Ir2Co in P-3m1, trigonal, +2% biaxial strain in the (0001) plane by DFT-PBEsol => DOS near E_F (about ±0.2 eV) 1.110 states/eV per atom, Fermi velocity averaged over the Fermi surface 4.429 10⁵ m/s, electron spin polarization in an energy window around E_F -19.73 %, largest atomic spin magnetic moment 1.612 μ_B, E_strain 22.65 meV/atom, avg. in-plane stress (+ = tension) 13.62 GPa
magnesium zirconate (MgZrO3) in Cm, monoclinic by DFT-PBE (remark: doubtful) => effective mass of electrons 1.51 m_0
AgY6Ca in P-6m2, hexagonal by DFT (r2SCAN) => mean atomic volume 31.2 Å3/atom
lead titanate (PbTiO3) in R3m, rhombohedral, +1% uniaxial strain along [0001] by PBEsol0 => computed min. direct gap 4.185 eV
Ti4C3N in Pm-3m by DFT (LDA) => formation enthalpy -1.39 eV/atom
cadmium metastannate (CdSnO3) in Cm, monoclinic, -1% biaxial strain in the (100) plane by DFT-PBE (remark: doubtful) => direction-averaged hole mass m_h (harmonic mean) 0.405 m_0
Ge5Si in P-3m1, -3% biaxial strain in the (0001) plane, other dimensions held by DFT (r2SCAN) => lowest zone-centre optic mode frequency (negative when imaginary) 47.81 cm-1
cuprous aluminum tetrachloride (CuAlCl4) in P-42c, tetragonal by DFT-PBEsol => mean atomic volume 24.0 Å3/atom; vs measured: CuAlCl4 (Pna21): volume 25.06 Å³/atom (293 K, diffraction)
NiNaKF4 in Fmm2, orthorhombic by DFT-PBEsol => largest atomic spin magnetic moment 1.582 μ_B
RuIr3Sn4 in R3 by PET-OMat-S (machine-learned potential) => K_0 171 GPa
Pt3Mg2O8 in R-3m, rhombohedral, +2% biaxial strain in the (10-10) plane by MACE-MPA-0 (machine-learned potential) => mean atomic volume 12.3 Å3/atom
rocksalt scandium nitride by DFT (LDA) (remark: without LO-TO splitting) => top zone-centre optical mode 314 cm-1; vs measured: ScN (Fm-3m): highest zone-centre phonon 340.7 cm⁻¹ (film, spectroscopic ellipsometry)
AgLa in Pm-3m, cubic by DFT-PBEsol => Debye temperature from elastic wave velocities 152.2 K; vs measured: Debye temperature 125 K (cubic, calorimetric)
Sc3PO7 in R3m, rhombohedral by r2SCAN+rVV10 => effective mass of electrons 6.63 m_0
HgBr2 in P42/nmc, -2% biaxial strain in the (001) plane by DFT (LDA) => mean atomic volume 30.6 Å3/atom; vs measured: unstrained HgBr2 (Cmc21): volume 32.73 Å³/atom (diffraction)
lead metastannate (PbSnO3) in P4mm, tetragonal by DFT-PBEsol => mean atomic volume 13.7 Å3/atom; vs measured: PbSnO3 (Fd-3m): volume 15.39 Å³/atom (diffraction)
CaCu5-type lanthanum pentanickel in P6/mmm, hexagonal, -0.8% biaxial strain in the (0001) plane by WC => DOS near E_F (about ±0.2 eV) 1.044 states/eV per atom, electron spin polarization in an energy window around E_F -18.67 %, largest atomic spin magnetic moment 0.283 μ_B
W2TaTi in Pmmm, orthorhombic by EAM (force field) (remark: without LO-TO splitting) => top zone-centre optical mode 282 cm-1
TaCu3As2I2 in Cmm2, orthorhombic by PET-MAD-S 1.6 (machine-learned potential) => Voigt–Reuss–Hill shear modulus 18.39 GPa, Hill-averaged Young's modulus 45.38 GPa, VRH Poisson's ratio 0.234, v_L (polycrystal) 2.890 km/s, S-wave velocity of the polycrystalline material 1.703 km/s, Debye temperature from elastic wave velocities 191.2 K
lead chloride (PbCl2) in P42/mnm, tetragonal by DFT-PBE => computed bandgap energy 3.01 eV; vs measured: PbCl2 (Pnma): band gap 4.86 eV (probably a direct gap, at an unstated temperature, from optical spectra, on microcrystals embedded in NaCl)
Al5GaP6 in Pm, monoclinic by r2SCAN+rVV10 => computed bandgap energy 1.86 eV
Ga4C in R-3m, rhombohedral, +0.5% biaxial strain in the (0001) plane by DFT (r2SCAN) => mean atomic volume 18.7 Å3/atom
SnSi2C3 in P63mc, hexagonal by DFT (r2SCAN) => K_0 188 GPa
MoBaS4 in I41/a, tetragonal, -2% uniaxial strain along [001] by TPSS => effective mass of electrons 1.25 m_0